We ran rigid-ion Morse (force field) on GeO₈Si₂Sn (#156) and found that its V/N is 20.6 A^3/atom.

We ran GGA-PBEsol on As₂FeRbZr (#119) (spin polarisation off) and found that its V/N is 23.5 A^3/atom.

When Ga₂InN₃ (#156) ([11-20], [0001] shear strain component = +6.75%) is calculated with GGA-PBEsol, the calculated band gap is 0.26 eV.

When 2H-WSSe (P63mc) is calculated with LAK, the calculated minimum direct band gap is 1.913 eV. In the lab, WSSe (alloy, P63/mmc) shows an optical gap of 1.77 eV (1 layer, micro-photoluminescence peak).

When rock-salt tantalum carbide (#225) is calculated with WC, the N(E) within ~0.2 eV of EF is 0.314 states/eV per atom and the average Fermi velocity is 9.555 10⁵ m/s.

When Si₈TaW₃ (#139) (under uniaxial strain of +3% in the [001] direction, other dimensions fixed) is calculated with GGA-PBEsol, the N(E) within ~0.4 eV of EF is 0.247 states/eV per atom.

When CoCuIn2 (P-6m2) (at 12 GPa) is calculated with PW91, the N(E) within ~0.2 eV of EF is 0.634 states/eV per atom.

When Nb₂O₅Rb (#65) (ε_biax = -0.75% in the (001) plane) is calculated with PET-MAD-S 1.6 (machine-learned potential), the V/N is 12.6 A^3/atom.